Computed values

wurtzite SiGe was studied in AM05 (remark: doubtful: it includes the strain energy of another functional's geometry), where its energy relative to the Pmma structure equals 15.62 meV/atom.
LaAgOS in I-4m2 (on the lattice of ErAgOS) was studied in HSE06, where its calculated band gap equals 1.1 eV.
Al3GaZn2O8 in Cm was studied in LDA (remark: doubtful), where its hole mass (harmonic mean over directions) equals 1.482 m_e.
As measured, Zn2CaSb2 (P-3m1) has a volume of 25.50 Å³/atom (diffraction). Zn2CaSb2 in P-3m1 was studied in PBE, where its volume equals 26 Å³/atom.
Sn2CuCo in P-3m1 (-1.5% (11-20) biaxial strain) was studied in r²SCAN, where its volume equals 17 Å³/atom.
Mo2TiZrSi4 in Pmm2 (-2% [001] uniaxial strain) was studied in LAK, where its density of states within about 0.2 eV of the Fermi level equals 0.485 states/eV per atom.
A 2D form of GeTe (under an in-plane biaxial strain of -1.5%) was studied in PBEsol, where its mean electron mass equals 0.07 m_e.
W3Mo4 in Fmmm (+1.6% biaxial strain in the (001) plane) was studied in PBE, where its volume equals 16 Å³/atom.